DFT results

PBE+D3(BJ) run on CdZn3O4 (P-43m, cubic) finished: C44 = 49.52 GPa, Poisson's ratio (Voigt–Reuss–Hill average) = 0.408, polycrystalline longitudinal elastic wave velocity v_l = 5.710 km/s, polycrystalline shear wave velocity = 2.245 km/s, θ_D from elastic constants = 322.7 K
PET-OMat-S (machine-learned potential) run on SrCP2 (R-3m) finished: E_form = -0.12 eV atom⁻¹
PET-OMAD-S (machine-learned potential) run on CdZnSeTe (R3m, rhombohedral) (remark: without LO-TO splitting) finished: top zone-centre optical mode = 183 1/cm
PBE0@PBE run on zinc-blende ZnSe (F-43m) finished: computed E_gap = 3.09 eV; vs experiment: band gap = 2.58 eV (298 K)
GGA-PBE run on RhO2 (P4_2/mnm, tetragonal), (110)-plane biaxial strain: -4.5% finished: density of states N(E) averaged over approximately E_F ± 0.2 eV = 0.587 states/eV per atom, strain-induced change in total energy = 91.33 meV/atom, mean in-plane stress σ_∥ (positive = tensile) = -33.34 GPa
GGA-PBEsol run on ZrN (Fm-3m, cubic), in the ZrC lattice finished: intrinsic resistivity at 300 K = 16.3 micro-ohm cm; vs experiment: unstrained ZrN (NaCl type, Fm-3m): resistivity = 13.6 μΩ cm (298 K)
HSE06@PBE run on Zn2STe (R3m), -1.5% uniaxial strain along [0001] finished: computed E_gap = 1.18 eV; vs experiment: unstrained ZnS0.5Te0.5 (alloy): band gap = 2.36 eV
GGA-PBE run on c-BN finished: G_H = 381.6 GPa, modulus of elasticity (Hill average) = 852.8 GPa, C11 = 779.5 GPa, C12 = 167.5 GPa, C44 = 442.2 GPa; vs experiment: shear modulus = 405 GPa (cubic (c-BN)), Young's modulus = 909 GPa (single crystal), C11 = 820 GPa, C12 = 190 GPa (cubic, 298 K), C44 = 480 GPa (cubic)
GGA-PBEsol run on HfRhCoAl (P4mm, tetragonal), in the TiRhCoAl lattice (remark: doubtful) finished: electron-phonon mass enhancement parameter λ = 0.378
GGA-PBE run on 3C-SiC (F-43m) finished: hole effective mass m_h* harmonically averaged over directions = 0.507 m_e; vs experiment: hole mass = 0.45 m_e (3C)
GGA-PBEsol run on fcc Ca (Fm-3m), +2% biaxial strain in the (111) plane (remark: doubtful) finished: Drude ħω_p (rms average over x, y and z) = 3.954 eV, intraband plasma energy for polarisation parallel to the basal plane = 4.088 eV
PET-OMat-S+D3(BJ) (machine-learned potential) run on ZnO, (0001)-plane biaxial strain: +2.25% finished: atomic volume = 12.4 Å3/atom; vs experiment: unstrained ZnO (P63mc): volume = 11.90 Å³/atom (293 K, diffraction)
LAK run on MgO, at 3 GPa finished: computed lowest direct bandgap = 6.135 eV; vs experiment: MgO (rocksalt, Fm-3m) at ambient pressure: band gap = 7.5 eV (approximate value)
GGA-PBEsol run on K2S (Fm-3m), at 2 GPa finished: G_H = 10.08 GPa, modulus of elasticity (Hill average) = 27.13 GPa, C11 = 44.61 GPa, C12 = 21.59 GPa, C44 = 9.23 GPa
vdW-DF-cx run on alpha-CuGaO2, at 2.5 GPa (remark: without LO-TO splitting) finished: top zone-centre optical mode = 707 1/cm; vs experiment: CuGaO2 (rhombohedral delafossite, R-3m) at ambient pressure: highest zone-centre phonon = 729 cm⁻¹ (Raman spectroscopy)
GGA-PBEsol run on ZrC2 (P6/mmm) finished: density of states N(E) averaged over approximately E_F ± 0.2 eV = 0.290 states/eV per atom, mean Fermi speed = 8.583 10⁵ m/s, Drude ħω_p (rms average over x, y and z) = 8.360 eV, intraband plasma energy for polarisation parallel to the basal plane = 8.802 eV, ρ_0λ averaged over transport directions = 6.705 10⁻¹⁶ Ω m², ρ_0λ within the basal plane = 6.163 10⁻¹⁶ Ω m²
HSE03 run on CsLaS2 (R-3m) finished: computed lowest direct bandgap = 3.279 eV
DFT-LDA run on B2 ZrRu (Pm-3m) finished: C44 = 67.19 GPa, Poisson's ratio (Voigt–Reuss–Hill average) = 0.323, polycrystalline longitudinal elastic wave velocity v_l = 5.752 km/s, polycrystalline shear wave velocity = 2.945 km/s, θ_D from elastic constants = 386.2 K
r²SCAN run on cubic Laves phase CaIr2 finished: atomic volume = 17.9 Å3/atom
rev-vdW-DF2 run on 2H graphite (C) finished: C44 = 5.59 GPa, Poisson's ratio (Voigt–Reuss–Hill average) = 0.204; vs experiment: C44 = 4 GPa (graphite, velocity of sound), Poisson's ratio = 0.31 (graphite, polycrystal, 298 K, isotropic graphite, extrapolated to zero porosity)
GGA-PBEsol run on α-Sn finished: Poisson's ratio (Voigt–Reuss–Hill average) = 0.279, empirical-model Hv = 3.279 GPa, polycrystalline longitudinal elastic wave velocity v_l = 3.542 km/s, polycrystalline shear wave velocity = 1.962 km/s, θ_D from elastic constants = 199.0 K; vs experiment: Debye temperature = 210 K (gray); Sn (I41/amd): Poisson's ratio = 0.36, Vickers hardness = 5 kgf/mm² (typical value), transverse speed of sound = 1.7 km/s; Sn (phase not stated): longitudinal speed of sound = 3.32 km/s (plate (bulk) velocity)
r²SCAN run on ZrV2B6 (R-3m) finished: density of states N(E) averaged over approximately E_F ± 0.4 eV = 0.384 states/eV per atom
GGA-PBEsol run on GaCu2 (I4/mmm, tetragonal), in the ScCu2 lattice finished: density of states N(E) averaged over approximately E_F ± 0.2 eV = 0.315 states/eV per atom, mean Fermi speed = 10.08 10⁵ m/s
PBE+D3 run on In2PSb (P-4m2, tetragonal) finished: E_form = -0.16 eV atom⁻¹